Q: What does DFT-r2SCAN give for Ta2MoIr in Fm-3m?
A: The volume is 16.3 A^3/atom.

When Mn2BiO5 (Pbam) is measured, the volume is 11.59 Å³/atom (diffraction).
Task: estimate the DFT-HSE06 result for mullite-type Mn$_2$BiO$_5$.
Answer: volume 11.6 A^3/atom

Q: What does DFT-r2SCAN give for Ni$_2$Sc$_5$Sb in I4/mcm?
A: The volume is 19.8 A^3/atom.

Task: estimate the HSEsol result for chalcopyrite SnMgAs$_2$.
Answer: volume 27.0 A^3/atom

Q: What does r2SCAN+U+rVV10 give for V$_2$Al$_4$O$_9$ in P$\bar{3}$c1?
A: The volume is 9.0 A^3/atom.

Task: estimate the DFT-r2SCAN result for Al$_5$Mn$_2$Ta in I4/mmm.
Answer: volume 14.5 A^3/atom

Task: estimate the DFT-r2SCAN result for TiV2C2 in Immm.
Answer: volume 11.1 A^3/atom

Task: estimate the DFT-r2SCAN result for Ga$_3$Co$_2$Li$_3$ in P$\bar{6}$2m.
Answer: volume 13.5 A^3/atom

Task: estimate the DFT-r2SCAN result for HfScSi$_2$ in P2$_1$/m.
Answer: volume 17.4 A^3/atom

Q: What does DFT-PBEsol give for Ta$_3$Ti$_2$B$_6$ in Cmmm?
A: The volume is 10.2 A^3/atom.

Q: What does DFT-r2SCAN give for AlHf$_3$C in Cmcm?
A: The volume is 17.3 A^3/atom.

Q: What does DFT-r2SCAN give for Ba3Al2Ge2 in Immm?
A: The volume is 32.1 A^3/atom.

Task: estimate the DFT-r2SCAN result for Pt$_4$CaSi$_2$ in P4$_2$/mnm.
Answer: volume 16.4 A^3/atom

Q: What does DFT-r2SCAN give for SnCu$_2$Se$_2$S in Cmc2$_1$?
A: The volume is 22.2 A^3/atom.

Q: What does DFT-r2SCAN give for BeMg$_2$N$_2$ in I4/mmm?
A: The volume is 10.6 A^3/atom.

Task: estimate the DFT-r2SCAN result for Sc2Mn3Cu9As7 in P-6.
Answer: volume 15.1 A^3/atom